DFT results

r2SCAN+SOC run on Sr2Rh4AgSn3 (P-4m2), neutral Rh vacancy (site 1 of 3), 30-atom cell finished: electronic DOS in a window of about ±0.4 eV centered on the Fermi energy = 0.500 states/eV per atom
DFT (LDA) run on PuWC2 (Pnma), neutral Pu vacancy, 32-atom cell finished: electronic DOS in a window of about ±0.4 eV centered on the Fermi energy = 1.268 states/eV per atom, spin polarization P close to the Fermi level = 10.38 %, net magnetic moment of the simulation cell (spin only) = 4.365 μB, maximum site-projected spin moment = 3.966 μB
DFT (r2SCAN) run on vanadium oxide V2O5 (No. 12), sheet, 2L finished: CBM depth below vacuum = 6.77 eV [experiment: V2O5 (Pmmn): electron affinity = 6.46 eV]
DFT-PBEsol run on Ti4Mo3 intermetallic (No. 12) finished: electronic DOS in a window of about ±0.2 eV centered on the Fermi energy = 1.306 states/eV per atom, Hill shear modulus = 48.08 GPa, E_Hill = 131.9 GPa, νH = 0.371, longitudinal acoustic velocity (polycrystalline average) = 5.683 km s⁻¹, S-wave velocity of the polycrystalline material = 2.571 km s⁻¹
hybrid DFT (HSE06) run on Ga2BAs2Sb(100) (No. 44), film 3.9 angstroms in thickness finished: CBM depth below vacuum = 3.54 eV
DFT (r2SCAN) run on Pt8Ga intermetallic (No. 139), Ir_Pt center (next to 2 Ga and 10 Pt), 1 out of 24 finished: electronic DOS in a window of about ±0.4 eV centered on the Fermi energy = 0.923 states/eV per atom
MACE-MPA-0 (machine-learned potential) run on Sr6LiMgIn4 (C2/m) finished: bulk modulus K = 24 GPa
hybrid DFT (HSE06) run on TiPd2Au4 (C2/m), W substituting for Ti, 1 in 4 finished: electronic DOS in a window of about ±0.4 eV centered on the Fermi energy = 0.316 states/eV per atom
optB88-vdW run on A15 Mo3Ge (Pm-3n), Mg substituting for Ge, 1 in 8 finished: electronic DOS in a window of about ±0.4 eV centered on the Fermi energy = 0.510 states/eV per atom
r2SCAN+SOC run on tetragonal YSi2, Ta_Y center, 5.56% Ta doping finished: electronic DOS in a window of about ±0.4 eV centered on the Fermi energy = 0.423 states/eV per atom
hybrid DFT (HSE06) run on calcium yttrium nickel arsenide CaYNi2As2 (No. 164), La_Ca center, 1 out of 4 finished: substitutional energy = -1.08 eV
DFT-PBEsol run on Pt3Ag2 (P-3m1), (10-11) surface, 9.4 Å film finished: vacuum work function = 5.11 eV
hybrid DFT (HSE06) run on cadmium zinc telluride Cd3Zn4Te7 (No. 160), In_Cd center (site 2 of 3), 1 out of 9 finished: theoretical width of the largest electronic gap close to EF = 1.278 eV, theoretical HOMO-LUMO gap = 0.000 eV
BEEF-vdW run on MnCu4S5 (I-4), (100) surface, 8.1 Å film (remark: doubtful: it includes the strain energy of another functional's geometry) finished: surface energy = 0.64 J/m^2
hybrid DFT (HSE06) run on Ti2Al3 intermetallic (No. 83), (110) face, film 8.9 angstroms in thickness finished: electronic DOS in a window of about ±0.2 eV centered on the Fermi energy = 0.532 states/eV per atom
WC run on Hf3Pd5 intermetallic (No. 123), (110) face, film 9.6 angstroms in thickness finished: electronic DOS in a window of about ±0.2 eV centered on the Fermi energy = 0.617 states/eV per atom
SevenNet-0 (machine-learned potential) run on pyrochlore Gd2Sn2O7, Si_O center (next to 4 Gd), 1 out of 28 finished: substitutional energy = 11.69 eV
HSE06+D3 run on Hf4ZrS5Se5 (No. 8) finished: theoretical energy band gap = 1.37 eV
PET-OMAD-S (machine-learned potential) run on indium bismuth selenide In3BiSe (No. 11), (010) face, film 8.9 angstroms in thickness finished: surface energy = 0.32 J/m^2
DFT (r2SCAN) run on RuPdGa2 intermetallic (No. 225), (110) face, film 6.4 angstroms in thickness finished: vacuum work function = 4.80 eV
DFT-PBEsol run on BaV2O6 (C222), P substituting for O (site 1 of 5), 1 in 18 finished: net magnetic moment of the simulation cell (spin only) = 1 μB, maximum site-projected spin moment = 0.415 μB
DFT-PBEsol run on InGa2AlN2P2 (No. 1) (remark: doubtful: it relaxed to a cell whose proportions differ from the given one's by over 8%) finished: ΔEf = -0.28 eV atom⁻¹
DFT (r2SCAN) run on Ca2H3Cl (P-3m1) finished: elastic stiffness c44 = 32.03 GPa, νH = 0.234, longitudinal acoustic velocity (polycrystalline average) = 6.176 km s⁻¹, S-wave velocity of the polycrystalline material = 3.641 km s⁻¹, θD^el = 498.2 K
DFT (r2SCAN) run on molybdenum arsenide MoAs2 (No. 12) finished: atomic volume = 17.0 Å3/atom [experiment: MoAs2 (C2): volume = 16.77 Å³/atom (diffraction)]